DFT results

PET-MAD-S 1.6+D3(BJ) (machine-learned potential) predicts that orthorhombic HgInGaTe$_4$ (Aem2) has a K$_0$ of 30 GPa.
optB88-vdW predicts that tetragonal HfZrSi$_2$O$_8$ (I$\bar{4}$m2) ((001)-plane biaxial strain: -3%) has a volume of 10.5 Å3/atom.
DFT-LDA predicts that tetragonal CaLi$_2$ (I4/mmm) has a formation enthalpy of 0.01 eV per atom. In the lab, CaLi2 (P63/mmc) shows a formation enthalpy of -8.701 kJ/mol, or -0.03006 eV/atom (solution calorimetry in liquid Sn).
GGA-PBE predicts that monoclinic AlSc$_3$O$_6$ (Cm) has a m$_e$* of 1.64 m0.
DFT-LDA gives orthorhombic CoAgCu (Imm2) (under 3 GPa pressure) a magnetic moment of 0.50 μB/atom.
PBE+D3(BJ) predicts that WMoS2Se2 (Pm) has a formation enthalpy of -0.80 eV per atom.
r²SCAN gives monoclinic CoPdNi$_2$Si$_8$ (Cm) ((010)-plane biaxial strain: +1.6%) a largest Si–ligand distance in the first coordination shell of 2.956 Å and an ε$_⊥$ (normal to the (010) plane) of -1.267 %.
PBE+D3(BJ) gives wurtzite CdO (P63mc) a lowest zone-center optical phonon frequency (negative if imaginary) of 53.01 cm^-1.
HSE06@PBE gives orthorhombic GeSiO$_4$ (Cmmm) a computed smallest direct gap of 5.044 eV.
GGA-PBEsol predicts that tetragonal Hf$_2$ZrTi$_2$N$_5$ (I4/mmm) has an electronic density of states near the Fermi level (within about 0.2 eV) of 0.393 states/eV per atom.
GGA-PBE gives tetragonal YTiSi (P4/nmm) a volume of 20.6 Å3/atom.
MACE-MPA-0 (machine-learned potential) predicts that hexagonal WO$_3$ (P6/mmm) (under 8 GPa pressure) has a ΔH relative to P4/ncc of 84.14 meV atom⁻¹.
HSE06@PBE predicts that a 2D sheet of Pt$_4$Tl$_2$Bi$_3$Br$_3$ (remark: doubtful) has a conduction band minimum below the vacuum level of 3.70 eV.
r²SCAN predicts that rhombohedral TiRuO$_3$ (R3c) (under uniaxial strain of +1% in the [0001] direction) has a lattice constant a of 4.856 Å, a lattice parameter c of 15.09 Å, a density of 6.368 g cm⁻³, an average nearest-neighbor distance of 1.964 Å, a minimum distance from Ti to its nearest neighbors of 1.942 Å and a largest Ti–ligand distance in the first coordination shell of 2.111 Å.
GGA-PBE gives hexagonal Ni$_7$Al$_2$Ga$_2$ (P$\bar{6}$m2) ((0001)-plane biaxial strain: -3%) an ε$_⊥$ (normal to the (0001) plane) of 1.652 %.
GGA-PBE predicts that tetragonal MnFe$_3$Pd$_2$Co$_2$ (P4mm) has a volume of 12.9 Å3/atom.